DFT results

## Al2Ir2La(100) surface (space group P4/nmm), slab thickness = 12.8 Å
HSE results
calculated band gap: 0.0 eV

## VK3O4(100) surface (space group I-42m), slab thickness = 5.6 Å
HISS results
electron affinity: 0.6 eV

## AlRhIrMg (space group F-43m), neutral vacant Mg site, 32-atom supercell
mBEEF results
density of states within about 0.4 eV of the Fermi level: 0.396 states/eV per atom

## In2SiS (space group P-4m2)
PET-OMAD-S+D3(BJ) (machine-learned potential) results
shear modulus (Hill average): 21.32 GPa
Young's modulus (Hill average): 56.53 GPa
elastic constant C11: 95.75 GPa
elastic constant C12: 36.68 GPa
elastic constant C13: 45.95 GPa
elastic constant C33: 55.25 GPa

## ordered Ag3Ta0.5Nb0.5S4 (space group P-4m2), neutral Cu interstitial, pure-element reservoirs, 32-atom supercell
GGA-PBEsol results
formation energy: 1.2 eV

## CuPdV3(110) surface (space group I4mm), slab thickness = 8.5 Å
r²SCAN results
mean distance to the nearest neighbour: 2.470 Å
distance between the film's outermost nuclei: 6.435 Å
shortest distance between two atoms: 2.384 Å

## Al2Zn2Y (space group I4/mmm), neutral Ne interstitial, 25-atom supercell
BLYP results
density of states within about 0.4 eV of the Fermi level: 0.282 states/eV per atom

## Cu2SrO3 (space group Cmmm), C substitutional on O (6-fold site), x_C = 5.56%
AM05 results
density of states within about 0.4 eV of the Fermi level: 0.397 states/eV per atom

## Mo4V3 (space group R-3), Re substitutional on Mo (next to 2 Mo and 6 V), sublattice concentration 1/16
r²SCAN results
substitution energy: -0.7 eV

## HfNbSn (space group I4/mmm), (001) surface, 7.6 Å film
GGA-PBEsol results
surface energy: 1.2 J/m²

## Mg4IrPtAl2 (space group P-6m2), (11-20) surface, 8.6 Å film
HSE results
density of states within about 0.2 eV of the Fermi level: 0.458 states/eV per atom

## Al2B4N5P (space group R3), atomically thin sheet, 2 layers thick
HSE12s results
calculated band gap: 2.1 eV

## Cu4LuYO8 (space group I-4)
MACE-MPA-0 (machine-learned potential) results
bulk modulus: 156 GPa

## ordered In0.5Al0.25Ga0.25Se0.75Te0.25 (space group Pm)
r²SCAN+D3(BJ) results
bulk modulus: 26 GPa

## Al4AgNi3(110) surface (space group P4/mmm), slab thickness = 10.2 Å
r²SCAN+rVV10 results
work function: 4.8 eV

## NiSc2As (space group Amm2)
r²SCAN results
density of states within about 0.2 eV of the Fermi level: 0.517 states/eV per atom
mean Fermi velocity: 3.081 10⁵ m/s

## ZnTl2F4(001) surface (space group I4/mmm), slab thickness = 20.7 Å
HLE16 results
electron affinity: 1.8 eV

## CuRuYLa(110) surface (space group F-43m), slab thickness = 9.8 Å
r²SCAN+SOC results
work function: 2.9 eV

## Zn3PtSc3Si2 (space group P31m), neutral vacant Sc site, 27-atom supercell
LDA results
density of states within about 0.4 eV of the Fermi level: 0.457 states/eV per atom

## chalcopyrite AgGaSe2 (space group I-42d)
r²SCAN results
volume: 25 Å³ per atom
experimental value: volume 24.42 Å³/atom (diffraction)

## ordered Hf1.5Ti0.5CrSi2 (space group Amm2)
SevenNet-0 (machine-learned potential) results
remark: doubtful: the cell and its end members may not have kept one structure
energy of mixing from Hf2CrSi2 and Ti2CrSi2 in the P4/mbm structure: 3.563 meV/atom

## BaSr4Ca (space group Amm2)
GGA-PBEsol results
formation energy: 0.0 eV per atom

## CuNi3 (space group P4/mmm)
PET-OMat-S (machine-learned potential) results
volume: 11 Å³ per atom

## Na2TlAs (space group P21/m)
LDA results
remark: doubtful: it includes the strain energy of another functional's geometry
formation energy: -0.3 eV per atom